* trigonal Pt3Au2Cu (P-3m1), -1.5% uniaxial deformation along [1-100], cell otherwise fixed: EAM (force field) (remark: without LO-TO splitting) top zone-centre optical mode 235 cm^-1
* orthorhombic BaCo2As2 (Fmmm): DFT (PBEsol) (remark: doubtful: it relaxed to a cell whose proportions differ from the given one's by over 8%) mean atomic volume 19 Å^3/atom
* monoclinic Sn3Ge3SiC (Pm): PET-OMAD-S (machine-learned potential) compression modulus 32 GPa
* monoclinic ordered Ba0.25Sr0.75LiSb (C2/m): r2SCAN meta-GGA ΔH_f -1.1 eV/atom
* trigonal ordered In0.5Al0.5N (P3m1): r2SCAN meta-GGA (remark: doubtful: two programs disagree under PBEsol) c-axis κ_lat at 300 K 76.63 W/mK
* rhombohedral PbBrI (R-3m), biaxially strained by +1% in the (0001) plane: PET-OMAD-S+D3(BJ) (machine-learned potential) mean atomic volume 35 Å^3/atom
* orthorhombic YSeF (yttrium selenide fluoride) (Pnma): r2SCAN meta-GGA (remark: doubtful) mean atomic volume 22 Å^3/atom [experimental value: volume = 21.28 Å³/atom (diffraction)]
* monoclinic AgAuCl4 (silver tetrachloroaurate) (C2/c), biaxially strained by +1% in the (001) plane: rVV10 strain energy E_s 0.283 meV/atom, direction-averaged in-plane stress σ_ip (positive for tension) 0.181 GPa
* NiAlF6 (C2/m): DFT-LDA (remark: doubtful: it includes the strain energy of another functional's geometry) ΔH_f -2.7 eV/atom
* BaSrPt2Ni2 (Imm2): vdW-DF2 mean atomic volume 22 Å^3/atom
* tetragonal Ba4PbO5 (I4), +3% equibiaxial strain in (001), other strain components zero: HSE06 hybrid DFT computed E_g 3.6 eV
* trigonal IrPt2Al2 (P-3m1), at a pressure of 10 GPa: r2SCAN meta-GGA cell parameter a 4.049 Å, cell parameter along the c axis 5.090 Å, ρ 14.62 g/cm³, average distance from each atom to its closest neighbor 2.479 Å, shortest Al nearest-neighbour distance 2.472 Å, longest Al–X distance (X = first-shell neighbor) 2.948 Å